Calculated properties

C11b TaNi₂; GGA-PBEsol; volume: 12.8 Å³/atom [expt.: volume = 13.11 Å³/atom (diffraction)]
zinc-blende BeSe [F-43m], at 3 GPa; GGA-PBE; volume: 16.8 Å³/atom
delafossite YCuO2 [R-3m]; PET-OMAD-S (machine-learned potential); volume: 15.0 Å³/atom
wurtzite SiC, wurtzite input cell; PET-OMAD-S (machine-learned potential); volume: 10.4 Å³/atom [expt.: volume = 10.34 Å³/atom (diffraction)]
zinc-blende BeS; GGA-PBEsol; volume: 14.2 Å³/atom
copper aluminum telluride CuAlTe₂ [I4̄2d]; GGA-PBEsol; volume: 26.9 Å³/atom
NiAs-type PtBi; GGA-PBEsol; volume: 22.6 Å³/atom [expt.: volume = 22.13 Å³/atom (diffraction)]
barium lead selenide Ba₃PbSe₄ [Pm3̄m]; PET-OMAD-S (machine-learned potential); volume: 33.7 Å³/atom
Cu [Fm-3m], -0.8% biaxial strain in the (001) plane; RPBE; volume: 12.4 Å³/atom [expt.: unstrained Cu (Fm-3m): volume = 11.50 Å³/atom (diffraction)]
B₂AsN [P4̄m2]; PBE+D3(BJ); volume: 9.5 Å³/atom
Zn3Au [Fm-3m]; PET-OMAD-S (machine-learned potential); volume: 14.6 Å³/atom [expt.: Zn3Au (Pm-3n): volume = 15.43 Å³/atom (diffraction)]
rock-salt TiC [Fm3̄m], pressure: 6 GPa; AM05; volume: 9.7 Å³/atom [expt.: TiC (Fm-3m) at ambient pressure: volume = 10.13 Å³/atom (diffraction)]
H-phase Ti₂CS, +1% (0001) biaxial strain; PW91; volume: 12.7 Å³/atom [expt.: unstrained Ti2CS (P63/mmc): volume = 12.49 Å³/atom (diffraction)]
antifluorite Li2Se [Fm-3m], +1% biaxial strain in the (111) plane; MS2; volume: 18.0 Å³/atom [expt.: unstrained Li2Se (Fm-3m): volume = 18.05 Å³/atom (diffraction)]
zincite (ZnO), +2.25% (0001) biaxial strain; Tersoff (force field); volume: 12.1 Å³/atom [expt.: unstrained ZnO (P63mc): volume = 11.80 Å³/atom (diffraction)]
rock-salt NaBr [Fm-3m], -1% biaxial strain in the (110) plane; PET-MAD-S 1.6 (machine-learned potential); volume: 26.0 Å³/atom [expt.: unstrained NaBr (Fm-3m): volume = 26.64 Å³/atom (diffraction)]